Mg2HgZnO4 in P4/mmm, tetragonal, neutral vacancy on the O sublattice (next to 2 Hg and 4 Mg), 32-atom cell | r²SCAN | mean outward shift of the defect site's first shell of neighbours -0.127 Å | largest shift of a host atom 0.865 Å
(11-20) MgAl2N2 surface in R-3m, rhombohedral, 9.1 Å film | PBE | surface energy 1.78 J/m2
SrPbTi2O6 in Amm2 | PBEsol | lattice constant a 3.893 Å | lattice constant b 7.777 Å | lattice constant c 8.021 Å
Nb2Cr2CN in P4mm, (110) surface, 4.3 Å film | PBEsol | surface energy 2.25 J/m2
zinc-blende AlP in F-43m | HSE06 | computed band gap 2.29 eV; vs observed: band gap 2.5 eV (300 K)
(110) fluorite-type cobalt disilicide surface in Fm-3m, cubic, 3.8 Å film | PW91 | density of states within about 0.2 eV of the Fermi level 0.626 states/eV per atom
Pt2GeSi in P2_1/m, monoclinic | PET-OMAD-S (machine-learned potential) | volume 15.5 Å³/atom
chromium silicon telluride in R-3, rhombohedral, freestanding sheet, 2 layers | HSEsol | net magnetic moment 0.60 μB/atom
(11-20) InAlPSb surface in P3m1, trigonal, 8.5 Å film | PBE | ionization energy 4.86 eV
cesium thallium trichloride in Fm-3m, cubic | PBEsol+D3 (remark: doubtful: it includes the strain energy of another functional's geometry) | formation energy -1.65 eV/atom
B2 ScAg | PBEsol | formation energy -0.31 eV/atom; vs observed: formation enthalpy -52.5 kJ/mol
lead chromate in Cmmm, orthorhombic | PBEsol | volume 11.7 Å³/atom; vs observed: PbCrO4 (P21/c): volume 14.62 Å³/atom (diffraction)
GaAl2N3 in R3, rhombohedral, neutral vacancy on the N sublattice (site 1 of 4), 48-atom cell, from the pure elements | PET-OMat-S (machine-learned potential) | formation energy 4.59 eV
(10-10) α-scandium surface, 17.2 Å film | r2SCAN+rVV10 | work function 3.70 eV; vs observed: Sc (hcp, P63/mmc): work function 3.5 eV
cubic Laves phase NbCr2 | PBEsol (remark: doubtful: the average over energy may be far from the value at the Fermi level itself, and can even change the other way) | density of states within about 0.4 eV of the Fermi level 1.014 states/eV per atom
Ru5Rh2 in C2/m, monoclinic | PBEsol | lowest optical phonon at the zone centre (negative if imaginary) 137.9 cm⁻¹
ZrAl3 in C2/m, Ga substituting for Al (site 3 of 3), 1 in 24 | r²SCAN | substitution energy -0.05 eV
Eu2SeS in P4/mmm | PW91 (remark: doubtful: it includes the strain energy of another functional's geometry) | energy of mixing from EuS and EuSe in the Fm-3m structure 17.68 meV/atom
gallium phosphide in R-3m, rhombohedral | LDA | volume 19.7 Å³/atom; vs observed: GaP (F-43m): volume 20.24 Å³/atom (diffraction)
MgCd4HgSe4S2 in Cm, monoclinic | AM05 | computed band gap 0.87 eV
Sc3InN4 in C2/m, (010) surface, 4.8 Å film | PBEsol | mean distance to the nearest neighbour 2.171 Å | distance between the film's outermost nuclei 3.272 Å | shortest distance between two atoms 2.071 Å
(001) r-TiAl2 surface, 18.2 Å film | PBE | surface energy 1.58 J/m2
BiSb3Te6 in Pm, monoclinic, freestanding sheet, 1 layer | HSE06 | computed smallest direct gap 1.256 eV; vs observed: bulk BiSb3Te6 (alloy, R-3m): band gap 0.17 eV (FTIR absorption edge)
Cu3Pt in Pm-3m, neutral Cu vacancy, 32-atom cell, Cu-rich | SevenNet-0 (machine-learned potential) | formation energy 1.04 eV
Ga2Al2SiO8 in C2/m, (001) surface, 7.4 Å film | LDA | ionization energy 7.01 eV
Sn2GeZnO4 in Pm, monoclinic, freestanding sheet, 1 layer | rVV10 | mean electron effective mass 2.63 m_e
MgSe2O5 in Pbcn | r²SCAN | computed widest gap near the Fermi level 3.450 eV | computed gap between filled and empty levels 3.450 eV
(11-20) Zn2SeTe surface in P3m1, trigonal, 8.3 Å film | PET-MAD-S 1.6+D3(BJ) (machine-learned potential) | surface energy 0.44 J/m2
(110) molybdenum surface in Im-3m, cubic, 20.1 Å film | PBE | mean distance to the nearest neighbour 2.699 Å | distance between the film's outermost nuclei 17.71 Å | shortest distance between two atoms 2.652 Å
NbWS4 in P-6m2, Ta substituting for Nb, 1 in 4 | PBE (remark: doubtful: it includes the strain energy of another functional's geometry) | substitution energy -0.18 eV
Sn2Ge2SSe3 in Pm, monoclinic, neutral vacancy on the Se sublattice (site 4 of 6), 32-atom cell | HSE06 | computed widest gap near the Fermi level 0.960 eV | computed gap between filled and empty levels 0.960 eV
SnZrF6 in P2/c, monoclinic, freestanding sheet, 1 layer | rev-vdW-DF2 | computed band gap 4.88 eV